Computed values

| Crystal | Symmetry | System | Method | Remark | Result | observed |
|---|---|---|---|---|---|---|
| Ag3 F7 Zr1 | #160 | - | HSE06+BSE | - | Eb^exc of the direct-exciton ground state 1.361 eV; first bright exciton energy EX 2.468 eV | - |
| Mn1 Pt1 S2 | #166 | ferromagnetically ordered | DFT (PBEsol) | - | mean density of states in a window of roughly ±0.4 eV centred on EF 0.508 states/eV per atom; spin polarisation of the electronic states near the Fermi level 16.13 %; largest local magnetic moment (spin contribution) 1.860 μB | - |
| Ge2 Pt1 | #58 | - | CHGNet 0.3.0 (machine-learned potential) | - | average volume per atom 18.4 Å³ per atom | volume = 17.39 Å³/atom (diffraction) |
| Al1 Ga1 S1 Se2 | #44 | - | r2SCAN meta-GGA | - | configurational energy (Pmm2 ordering taken as zero) 0.397 meV per atom | - |
| Nb4Ga3 | P6/mmm | - | DFT (PBEsol) | - | formation enthalpy -0.28 eV/atom | - |
| Bi1 Br1 Ca4 Te2 | #67 | - | r2SCAN meta-GGA | - | average volume per atom 32.4 Å³ per atom | - |
| Cd3 Mg2 S3 Te2 | #119 | - | DFT (PBEsol) | - | formation enthalpy -0.73 eV/atom | - |
| Nb2 Se5 | #51 | - | DFT (PBEsol) | - | average volume per atom 25.6 Å³ per atom | - |
| Cu2AlBS4 | Aem2 | - | TASK | doubtful | harmonic mean of the directional hole effective masses 0.952 mₑ | - |
| Cd1 Hg3 Te4 | #31 | -1.5% (001) biaxial strain | HSE06 hybrid DFT | - | calculated VBM–CBM gap 0.33 eV | - |
| C6H6AlIO2 | #2 | 2 GPa | r²SCANh | - | calculated smallest valence-to-conduction band gap at the same k-point 3.830 eV | - |
| Fe2 Ni3 Pd3 | #47 | - | HISS | doubtful: it relaxed to a cell whose proportions differ from the given one's by over 8% | magnetic moment per atom 1.29 μB per atom | - |
| Co3Pt2Pd5 | P4/mmm | - | HSE06 hybrid DFT | - | calculated VBM–CBM gap 0.00 eV | - |
| C1 Ta6 | #162 | - | DFT-LDA | - | mean density of states in a window of roughly ±0.2 eV centred on EF 0.810 states/eV per atom | - |
| La6As2SbBi3 | C2/m | +1% biaxial strain in the (010) plane | r2SCAN meta-GGA | - | mean density of states in a window of roughly ±0.4 eV centred on EF 0.138 states/eV per atom; E_strained − E_unstrained 2.200 meV per atom; avg. in-plane stress (+ = tension) 1.050 GPa | - |
| C40 TiSi2 | #180 | uniaxial [1-100] strain of +1.5%, laterally clamped | HSE06 hybrid DFT | - | calculated VBM–CBM gap 0.00 eV | unstrained TiSi2 (ε): band gap = 0 eV (metallic, no gap) |
| Al3As2Sb | P-3m1 | - | OFR2 | - | calculated VBM–CBM gap 0.00 eV | - |
| CoCu2In3 | P-3m1 | - | PET-OMat-S (machine-learned potential) | - | average volume per atom 16.4 Å³ per atom | - |
| Mg2 Mo4 Ni1 Rh5 | #139 | +1% (001) biaxial strain | DFT (PBEsol) | - | mean density of states in a window of roughly ±0.4 eV centred on EF 0.692 states/eV per atom; avg. in-plane stress (+ = tension) 3.389 GPa | - |
| Bi1 Ge1 Sb1 Se4 | - | sheet | GLLB-SC | doubtful | harmonic mean of the directional hole effective masses 0.600 mₑ | - |
| LiAlC4N4 | P-43m | - | DFT (PBEsol) | - | Poisson's ratio (Hill) 0.441; polycrystalline longitudinal elastic wave velocity vl 5.181 km s⁻¹; S-wave velocity of the polycrystalline material 1.684 km s⁻¹; Debye temperature from elastic wave velocities 207.0 K | - |
| Ge1 Si1 Ti2 | #47 | [001], [100] shear strain component = +1.5% | vdW-DF-cx | - | mean density of states in a window of roughly ±0.2 eV centred on EF 0.590 states/eV per atom; Fermi velocity averaged over the Fermi surface 3.670 10⁵ m/s; E_strained − E_unstrained 0.663 meV per atom; shearing stress 0.941 GPa | - |
| Si4 Ta3 V2 | #14 | - | optB88-vdW | - | mean density of states in a window of roughly ±0.4 eV centred on EF 0.647 states/eV per atom | - |
| O2 Ta1 | #88 | - | r²SCAN+SOC | - | calculated smallest valence-to-conduction band gap at the same k-point 0.847 eV | O2 Ta1 (P42/mnm): band gap = 0.3 eV (film, spectroscopic ellipsometry) |